DFT-HSE06 gives SmAgO2 (R-3m) (remark: 4f levels left out) a calculated minimum direct band gap of 4.25 eV and a bandgap calculated with spin–orbit coupling (SOC) of 3.84 eV.
DFT-r2SCAN predicts that Rh4Zn3Sb (I4/mmm) has a net magnetic moment μ of 0.00 Bohr magnetons per atom.
r²SCAN+U gives CaLaCrTiO6 (P21) (remark: without LO-TO splitting) a highest phonon wavenumber at q = 0 (without LO–TO splitting) of 783 cm⁻¹.
DFT-r2SCAN predicts that scheelite-type CaMoO4 (I41/a) has a r2SCAN phonon thermal conductivity in the a direction at 300 K from Boltzmann transport theory of 3.58 W/m·K, a phonon thermal conductivity along b at 300 K from r²SCAN Boltzmann transport calculations of 3.58 W/m·K, a c-axis lattice thermal conductivity at 300 K from the Boltzmann transport equation with r2SCAN of 3.29 W/m·K, a Λ at κ_cum/κL = 0.5 (r2SCAN phonon BTE, 300 K) of 12.4 nm, an average LTC at 300 K excluding isotope scattering, from r2SCAN Boltzmann transport calculations of 3.52 W/m·K and a four-phonon (4ph) share of scattering among the phonons responsible for heat transport at 300 K from the Peierls–Boltzmann equation in r2SCAN of 5.8 %. When it is measured, the thermal conductivity is 3.95 W/(m K) (in the basal plane, 295 K, quoted from Flournoy and Brixner 1965) and the thermal conductivity is 3.82 W/(m K) (along c, 295 K, quoted from Flournoy and Brixner 1965).
DFT-r2SCAN gives the tricalcium aluminate (100) surface (I4/mmm) a surface formation energy of 1.12 J/m2.
r²SCAN+rVV10 with the gap of HSE06, with independent particles predicts that ZnBe2Te3 (Cc) has an imaginary refractive index k of the film at 365 nm of 0.02 and an optical constant n of the film at a wavelength of 365 nm of 3.34.
DFT-r2SCAN predicts that ilmenite-type zinc metasilicate has a bulk modulus K of 215 GPa. Experimentally, it has a bulk modulus of 216 GPa (ilmenite, static compression XRD).
DFT-r2SCAN predicts that Hf4Fe4Ge7 (I4/mmm) has a net magnetic moment μ of 0.00 Bohr magnetons per atom.
DFT-r2SCAN predicts that BaLaCuTe3 (Pnma) has a ρ of 5.88 g/cm3, an energy relative to the most stable decomposition products of -18 meV per atom and an atomization energy per atom of 4.31 eV/atom.
DFT-r2SCAN gives Sr7HfN6 (Pbcn) a net magnetic moment μ of 0.00 Bohr magnetons per atom.
DFT-r2SCAN predicts that PtAs (P21/c) has a shear modulus of elasticity of 55 GPa and an elastic modulus (E) of 145 GPa.
DFT-r2SCAN gives the (041) surface of Pd5CuIn2 (Pbam) a work function Φ of 4.63 eV.